First-principles data

potassium hydrosulfide (KHS) (space group Cmcm, #63), (100) slab, 4.6 Å thick
functional: HSE
ionization energy: 5.57 eV

Al4GaIr (space group I41/amd, #141)
functional: rev-vdW-DF2
density of states within about 0.4 eV of the Fermi level: 0.334 states/eV per atom

SnCdCu2Se2Te2 (space group Fmm2, #42)
functional: r²SCAN
lattice constant a: 8.556 Å
lattice constant b: 8.588 Å
lattice constant c: 11.90 Å

AlB5N6 (space group C2), (100) surface, 7.9 Å film
functional: r²SCAN+rVV10
ionization energy: 7.09 eV

NbTaC (space group P3m1, #156), neutral tantalum vacancy (V_Ta), relative to the pure elements, supercell of 27 atoms
functional: optPBE-vdW
remark: doubtful: it includes the strain energy of another functional's geometry
formation energy: 4.74 eV

GaIn2Mg5(100) surface (space group I4/mmm, #139), 4.5 Å thick
functional: optB88-vdW
remark: doubtful: it includes the strain energy of another functional's geometry
surface energy: 0.69 J/m2

VPt2Se6 (space group P-31m)
functional: rVV10
lattice constant a: 6.484 Å
lattice constant c: 5.402 Å

V10Si6C (space group P-31m), Nb substituting for V (site 3 of 3), 1 in 20
functional: r²SCAN
substitution energy: -0.18 eV

In3AlAs2Sb2 (space group Pmm2), neutral Al vacancy, 32-atom cell
functional: HSE
calculated widest gap near the Fermi level: 0.406 eV
calculated gap between filled and empty levels: 0.000 eV

Mn2TiSb (space group Fm-3m, #225)
functional: GGA-PBEsol
density of states within about 0.4 eV of the Fermi level: 0.827 states/eV per atom
spin polarisation near the Fermi level: -48.65 %
largest spin moment on one atom: 0.604 μB

Au4Ni(110) surface (space group I4/m, #87), 8.9 Å thick
functional: r²SCAN
mean distance to the nearest neighbour: 2.674 Å
distance between the film's outermost nuclei: 7.698 Å
shortest distance between two atoms: 2.625 Å

NbTa2N3 (space group P63/mmc, #194), titanium-for-tantalum substitution (Ti_Ta), substitution level 1/16
functional: HSE
substitution energy: -0.99 eV

beta-tellurium trioxide, germanium-for-tellurium substitution (Ge_Te), substitution level 1/8
functional: HSE
calculated widest gap near the Fermi level: 1.947 eV
calculated gap between filled and empty levels: 0.441 eV
net spin moment of the cell: 2 μB
largest spin moment on one atom: 0.307 μB
measured: undoped TeO3 (VF3-type rhombohedral (phase I, beta-TeO3), R-3c): band gap = 3.25 eV (powder)

Zn2CdMg2Se5 (space group I-4m2, #119), neutral cadmium antisite on the zinc site (Cd_Zn), supercell of 30 atoms
functional: r²SCAN
mean outward shift of the defect site's first shell of neighbours: 0.162 Å
largest shift of a host atom: 0.163 Å

enargite-type copper selenophosphate, tellurium-for-phosphorus substitution (Te_P), substitution level 1/4
functional: GGA-PBEsol
substitution energy: 1.13 eV

AlSr2GeAs(100) surface (space group P21/m, #11), 14.6 Å thick
functional: HSE
ionization energy: 3.34 eV

AlMo3W2N6 (space group P3m1, #156), neutral tungsten vacancy (V_W) (site 1 of 2), relative to the pure elements, supercell of 48 atoms
functional: BLYP
remark: doubtful: it includes the strain energy of another functional's geometry
formation energy: 0.14 eV

orthorhombic germanium selenide, tellurium-for-germanium substitution (Te_Ge), substitution level 1/16
functional: PET-OMAD-S (machine-learned potential)
remark: doubtful: it includes the strain energy of another functional's geometry
substitution energy: 1.39 eV

TiAlPt10P2 (space group I4/mmm)
functional: mBEEF
formation energy: -0.75 eV/atom

Fe4P2O11 (space group P-1, #2)
functional: GGA-PBEsol
remark: not the ground state
net magnetic moment: 1.05 μB/atom

Pt2IrLa3 (space group C2/m, #12), palladium-for-platinum substitution (Pd_Pt) (site 2 of 2), substitution level 1/12
functional: mBEEF
remark: doubtful: it includes the strain energy of another functional's geometry
substitution energy: 0.70 eV

hafnium triselenide (HfSe3) (space group P21/m, #11), nickel-for-selenium substitution (Ni_Se) (site 1 of 3), substitution level 1/24
functional: PET-OMat-S (machine-learned potential)
remark: doubtful: it includes the strain energy of another functional's geometry
substitution energy: 0.69 eV

Cu4Sr2GeAs3 (space group P-4m2, #115), neutral copper vacancy (V_Cu) (site 3 of 3), supercell of 30 atoms
functional: HISS
density of states within about 0.4 eV of the Fermi level: 0.259 states/eV per atom

Nb3MoRu2 (space group Cmmm), (100) surface, 8.9 Å film
functional: HSE
remark: doubtful: it includes the strain energy of another functional's geometry
surface energy: 2.75 J/m2

SnPb3SeTe3 (space group R3m, #160), arsenic-for-tellurium substitution (As_Te) (site 1 of 3), substitution level 1/12
functional: r²SCAN+rVV10
calculated gap between filled and empty levels: 0.000 eV

WZ indium phosphide
functional: GFN1-xTB (tight binding)
bulk modulus: 68 GPa
measured: InP (F-43m): bulk modulus = 72.9 GPa

cubic rubidium nickel fluoride, lithium-for-nickel substitution (Li_Ni), substitution level 1/6
functional: SOGGA11-X
remark: doubtful
calculated widest gap near the Fermi level: 3.667 eV

IrCoCuSi (space group F-43m), Au substituting for Cu, 1 in 8
functional: optB88-vdW
remark: doubtful: it includes the strain energy of another functional's geometry
substitution energy: 1.79 eV

Ag3PSe4 (space group I-42m, #121)
functional: r²SCAN+D4
median energy of the optical transitions: 3.842 eV

SnCuBa(010) surface (space group C2/m, #12), 8.7 Å thick
functional: N12
work function: 2.86 eV

B3 beryllium telluride, cobalt-for-beryllium substitution (Co_Be), substitution level 1/16
functional: r²SCAN
lattice constant a: 5.679 Å
mean distance from the doped site to its 4 nearest neighbours: 2.560 Å
change in volume per atom: 1.144 %

TaBiBa2O6 (space group R-3, #148), magnesium-for-bismuth substitution (Mg_Bi), substitution level 1/4
functional: r²SCAN+rVV10
calculated widest gap near the Fermi level: 2.768 eV
calculated gap between filled and empty levels: 0.000 eV
measured: TaBiBa2O6 (R-3): band gap = 3.2 eV (film, 40 nm, optical absorption)